Task: estimate the GGA-PBEsol result for GeSnO$_{4}$ in Cmmm, No. 65.
Answer: ρ$_{calc}$ 6.546 g/cm^3, avg. NN distance r$_{NN}$ 1.929 Å, cell length a 6.451 Å, lattice parameter b 6.562 Å, lattice parameter c 3.060 Å and average distance from the Sn site to its 6 nearest neighbors 2.050 Å

Q: What does GGA-PBE give for ZrSiO$_{4}$ in F222, No. 22?
A: The ρ$_{calc}$ is 2.635 g/cm^3, the avg. NN distance r$_{NN}$ is 1.741 Å, the cell length a is 5.133 Å, the lattice parameter b is 10.77 Å, the lattice parameter c is 16.73 Å and the average distance from the Zr site to its 4 nearest neighbors is 1.963 Å.
Experimentally, ZrSiO4 (zircon, I41/amd) has a density of 4.68 g/cm³ (theoretical density).

Q: What does GGA-PBEsol give for Zn$_{2}$SnSiO$_{6}$ in R3, No. 146?
A: The ρ$_{calc}$ is 6.090 g/cm^3, the avg. NN distance r$_{NN}$ is 1.876 Å, the cell length a is 5.078 Å, the lattice parameter c is 13.69 Å and the average distance from the Zn site to its 6 nearest neighbors is 2.158 Å.

Task: estimate the GGA-PBE result for SbB5N6 in P3m1.
Answer: ρ$_{calc}$ 4.856 g/cm^3, avg. NN distance r$_{NN}$ 1.624 Å, cell length a 2.677 Å, lattice parameter c 14.32 Å and average distance from the Sb site to its 4 nearest neighbors 2.210 Å

Q: What does GGA-PBE give for ScAsGa$_{4}$Al$_{2}$N$_{8}$ in I$\bar{4}$m2, No. 119?
A: The ρ$_{calc}$ is 4.750 g/cm^3, the avg. NN distance r$_{NN}$ is 1.963 Å, the cell length a is 6.559 Å, the lattice parameter c is 9.178 Å and the average distance from the As site to its 4 nearest neighbors is 2.131 Å.

Q: What does GGA-PBEsol give for antifluorite K$_{2}$Se (+1.5% biaxial strain in the (001) plane)?
A: The ρ$_{calc}$ is 2.315 g/cm^3, the avg. NN distance r$_{NN}$ is 3.321 Å, the shortest bond length from Se to its first coordination sphere is 3.321 Å, the longest Se bond length in the first coordination shell is 3.321 Å and the out-of-plane strain ε$_{⊥}$ for the (001) orientation is -1.017 %.
Measurements on unstrained K2Se (Fm-3m) find a density of 2.3 g/cm³.

Q: What does PBE+D3(BJ) give for NbSe$_{2}$ in P6$_{3}$/mmc, No. 194?
A: The ρ$_{calc}$ is 6.523 g/cm^3, the avg. NN distance r$_{NN}$ is 2.595 Å, the cell length a is 3.424 Å, the lattice parameter c is 12.58 Å and the average distance from the Nb site to its 6 nearest neighbors is 2.595 Å.
Experiment gives it a density of 6.28 g/cm³ and a = 3.447, c = 12.55 Å (powder XRD).

Q: What does DFT-LDA give for LuScO$_{3}$ in P3m1, No. 156?
A: The ρ$_{calc}$ is 7.941 g/cm^3, the avg. NN distance r$_{NN}$ is 2.120 Å, the cell length a is 3.428 Å, the lattice parameter c is 5.506 Å and the average distance from the Lu site to its 8 nearest neighbors is 2.362 Å.

Task: estimate the GGA-PBEsol result for B20 MnSi in P213 (-0.8% biaxial strain in the (001) plane).
Answer: ρ$_{calc}$ 6.188 g/cm^3, avg. NN distance r$_{NN}$ 2.260 Å, shortest bond length from Mn to its first coordination sphere 2.260 Å, longest Mn bond length in the first coordination shell 2.755 Å and out-of-plane strain ε$_{⊥}$ for the (001) orientation 0.484 %
Measurements on unstrained MnSi (P213) find a density of 5.9 g/cm³ (288 K).

Q: What does GGA-PBEsol give for Al$_{2}$PAs in R3m, No. 160?
A: The ρ$_{calc}$ is 3.057 g/cm^3 and the avg. NN distance r$_{NN}$ is 2.395 Å.

Task: estimate the GGA-PBEsol result for pyrite PtP$_{2}$ (+1.5% biaxial strain in the (001) plane).
Answer: ρ$_{calc}$ 9.024 g/cm^3, avg. NN distance r$_{NN}$ 2.265 Å, shortest bond length from P to its first coordination sphere 2.200 Å, longest P bond length in the first coordination shell 2.418 Å and out-of-plane strain ε$_{⊥}$ for the (001) orientation -0.524 %
Experiment gives unstrained PtP2 (Pa-3) a density of 9.01 g/cm³.

Q: What does GGA-PBE give for V$_{3}$PdZn$_{8}$ in P4/mmm, No. 123 (remark: not the ground state; doubtful)?
A: The ρ$_{calc}$ is 7.585 g/cm^3, the avg. NN distance r$_{NN}$ is 2.706 Å, the cell length a is 3.828 Å, the lattice parameter c is 11.69 Å and the average distance from the Pd site to its 12 nearest neighbors is 2.730 Å.